Calculated properties

Within PBEsol, LaIrGa3 [I4mm] (on the lattice of LaNiGa3) (remark: without LO-TO splitting) is found to have a maximum zone-center phonon frequency (no LO-TO splitting) of 265 cm-1.
AgScIrPt [No. 216] was studied in PET-MAD-S 1.6 (machine-learned potential) (remark: without LO-TO splitting), where its maximum zone-center phonon frequency (no LO-TO splitting) equals 233 cm-1.
LiIBr2 [P63/mmc] (-1% uniaxial strain along [1-100]) was studied in r2SCAN, where its mean transverse strain ε_trans equals 0.215 %.
BaSr2CaTe4 [No. 10] was studied in r2SCAN, where its static k value equals 11.9.
Within PBEsol, fcc Ir [Fm-3m] (-0.75% uniaxial strain along [111]) is found to have a mean atomic volume of 14.0 Å^3/atom. In the lab, unstrained Ir (Fm-3m) shows a volume of 14.15 Å³/atom (diffraction).
Within PBEsol, In5P2AsBi2 [No. 160] (on the lattice of In5P2AsSb2) is found to have a theoretical electronic band gap of 0.00 eV.
Within r2SCAN, TiGe [No. 11] is found to have a density of states within about 0.4 eV of the Fermi energy of 0.519 states/eV per atom and a highest Γ-point phonon frequency of the simulation cell of 304.7 cm-1.
Within PBEsol, ordered AlP0.2As0.8 [No. 44] (remark: doubtful) is found to have an electron effective mass m* of 0.31 m0.
Within HSE06, Cd2Ge2AsP3 [C2] is found to have a theoretical electronic band gap of 1.35 eV.
CsRb3Fe2O4 [No. 38] was studied in r2SCAN, where its magnetic moment per atom equals 0.80 μB/atom.
Within mBEEF, CdIn2SiN4 [I-42m] (at 15 GPa) is found to have a mean atomic volume of 12.6 Å^3/atom.
NbAu [No. 67] was studied in r2SCAN, where its density of states within about 0.2 eV of the Fermi energy equals 0.621 states/eV per atom, its mean Fermi velocity ⟨v_F⟩ equals 5.267 10⁵ m/s, its Drude ħω_p (rms average over x, y and z) equals 6.321 eV and its ρ_0λ averaged over transport directions equals 8.567 10⁻¹⁶ Ω m².
SnGeO2 [P4/nmm] (+2% uniaxial strain along [100], other dimensions held) was studied in r²SCAN+rVV10, where its theoretical lowest direct bandgap equals 2.218 eV.
Within r2SCAN, CsRbNaAlH6 [No. 216] (+0.5% biaxial strain in the (001) plane) is found to have a theoretical electronic band gap of 2.77 eV.
Ba2Au2Sn [No. 71] (+3% biaxial strain in the (100) plane, other dimensions held) was studied in r2SCAN, where its density of states within about 0.2 eV of the Fermi energy equals 0.318 states/eV per atom, its E_strain equals 15.08 meV per atom and its average in-plane stress (tensile positive) equals 2.483 GPa.
Heusler ScPd2Sn [No. 225] was studied in SCAN+rVV10, where its mean atomic volume equals 17.2 Å^3/atom. Experiment gives ScPd2Sn (Fm-3m) a volume of 17.19 Å³/atom (diffraction).
BaBiSbO6 [No. 149] (on the lattice of BaBiAsO6) was studied in r2SCAN, where its mean distance to the closest neighbouring atom equals 2.059 Å and its mean distance d_avg of the 6 nearest atoms from the Sb site equals 1.975 Å.
Within r2SCAN, Ti2MoC2Si [No. 187] is found to have a lattice constant a of 3.074 Å, a c of 17.43 Å, a density ρ of 5.677 g/cm³ and a mean distance to the closest neighbouring atom of 2.204 Å.
PtPdSi [No. 129] was studied in HSE06, where its formation energy per atom equals -0.77 eV atom⁻¹.
InGa3As2Sb2 [No. 38] was studied in HLE17, where its theoretical electronic band gap equals 0.00 eV.
LaCN2Br [No. 11] was studied in HSE06, where its theoretical electronic band gap equals 4.58 eV.
Within r²SCAN+SOC, ScInGaAl [No. 47] is found to have a mean atomic volume of 18.8 Å^3/atom.
Within r2SCAN, WMoRh2 [Cmmm] is found to have a density ρ of 13.85 g/cm³, a mean distance to the closest neighbouring atom of 2.731 Å, a lattice constant a of 5.468 Å, a length of lattice vector b of 7.800 Å, a c of 2.731 Å and a mean distance d_avg of the 12 nearest atoms from the Rh site of 2.741 Å.
Within vdW-DF-C09, Na3Ta2BiO9 [No. 164] (remark: doubtful: it includes the strain energy of another functional's geometry) is found to have a formation energy per atom of -2.25 eV atom⁻¹.
Rh2CdLi3 [No. 65] was studied in r²SCAN+D3(BJ), where its formation energy per atom equals -0.21 eV atom⁻¹.
InGaSeTe [No. 156] was studied in LDA, where its mean atomic volume equals 28.3 Å^3/atom.
Within PBEsol, LiN3 (lithium azide) [No. 12] is found to have an average high-frequency dielectric constant of 2.923 and a polarization-averaged long-wavelength refractive index of 1.710.
MgZn4Se2Te3 [No. 160] was studied in TASK, where its theoretical lowest direct bandgap equals 2.036 eV.
Within PBEsol, Y2Pd4SnSi3 [No. 38] (on the lattice of Y2Mn4SnSi3) (remark: without LO-TO splitting) is found to have a maximum zone-center phonon frequency (no LO-TO splitting) of 468 cm-1.
Within WC, YTaGa [No. 129] is found to have a theoretical electronic band gap of 0.00 eV.
Within PET-MAD-S 1.6 (machine-learned potential), CaAg4P2 [No. 65] (+1.6% biaxial strain in the (001) plane) (remark: without LO-TO splitting) is found to have a maximum zone-center phonon frequency (no LO-TO splitting) of 344 cm-1.
YSeCl [No. 216] was studied in PBEsol+SOC, where its directionally averaged hole effective mass (harmonic mean) equals 0.584 m0.